First-principles data

## Ca4SnTe5 (calcium tin telluride) [C2/m, monoclinic]
r²SCAN results
mean atomic volume: 32.7 A^3/atom

## Ga5Bi2 [R-3m]
r2SCAN+D4 results
mean atomic volume: 22.5 A^3/atom

## Li3YAs2 (lithium yttrium arsenide) [P-3m1, trigonal]
r²SCAN results
mean atomic volume: 17.5 A^3/atom

## BiSbS3 [Pnma, orthorhombic]
HSE06+D3 results
mean atomic volume: 23.3 A^3/atom

## Tl3TaS2 [P-6m2]
r2SCAN+rVV10 results
mean atomic volume: 23.6 A^3/atom

## AlNb3O6 (aluminum niobium oxide) [P6_322, hexagonal]
r²SCAN results
mean atomic volume: 11.0 A^3/atom

## MgNiTiO(PO4)2 [Pnma, orthorhombic]
r2SCAN+U results
mean atomic volume: 11.6 A^3/atom

## CeZr2GeO8 [I-42m]
r²SCAN results
mean atomic volume: 11.8 A^3/atom

## WB2S4 [R3m, rhombohedral]
r2SCAN+rVV10 results
mean atomic volume: 15.6 A^3/atom

## Li6LaAs3 [R-3m]
HSE results
mean atomic volume: 17.1 A^3/atom

## AlZr2S4 [Fd-3m]
r²SCAN results
mean atomic volume: 20.3 A^3/atom

## CaMn2O3 (calcium manganese oxide) [P-3m1, trigonal]
r2SCAN+U results
mean atomic volume: 11.8 A^3/atom

## Na-Pt-In compound Na3PtIn [P-6m2, hexagonal]
r²SCAN results
mean atomic volume: 25.3 A^3/atom

## CaAl2O4 [P63mc]
r²SCAN results
mean atomic volume: 18.7 A^3/atom
experimental value: CaAl2O4 (P21/c): volume = 12.76 Å³/atom (diffraction)

## LiMgO (lithium magnesium oxide) [P-3m1, trigonal]
r²SCAN results
mean atomic volume: 14.1 A^3/atom

## SrAs [P-62m]
r2SCAN+rVV10 results
mean atomic volume: 30.6 A^3/atom

## CdTe3 (cadmium telluride) [I4/mcm, tetragonal]
r2SCAN+rVV10 results
mean atomic volume: 31.2 A^3/atom

## Na2BaCoO4 (sodium barium cobalt oxide) [I-42m, tetragonal]
r2SCAN+U results
mean atomic volume: 14.8 A^3/atom

## Ti3Nb3W2O16 (titanium niobium tungsten oxide) [C2/m, monoclinic]
optB86b-vdW results
mean atomic volume: 11.2 A^3/atom

## Cs-Au compound CsAu4 [P-6m2, hexagonal]
r2SCAN+rVV10 results
mean atomic volume: 33.0 A^3/atom

## Zn2HfTiN4 (zinc hafnium titanium nitride) [Pmn2_1, orthorhombic]
r²SCAN results
mean atomic volume: 12.6 A^3/atom

## LiPdCrO4 (lithium palladium chromium oxide) [P2/m, monoclinic]
r2SCAN+U results
mean atomic volume: 10.5 A^3/atom

## ordered Ta1.25Nb0.75O3 [P321, trigonal]
HSE results
mean atomic volume: 11.3 A^3/atom

## Hf2Ti2V2O13 (hafnium titanium vanadium oxide) [Cmm2, orthorhombic]
r²SCAN results
mean atomic volume: 12.5 A^3/atom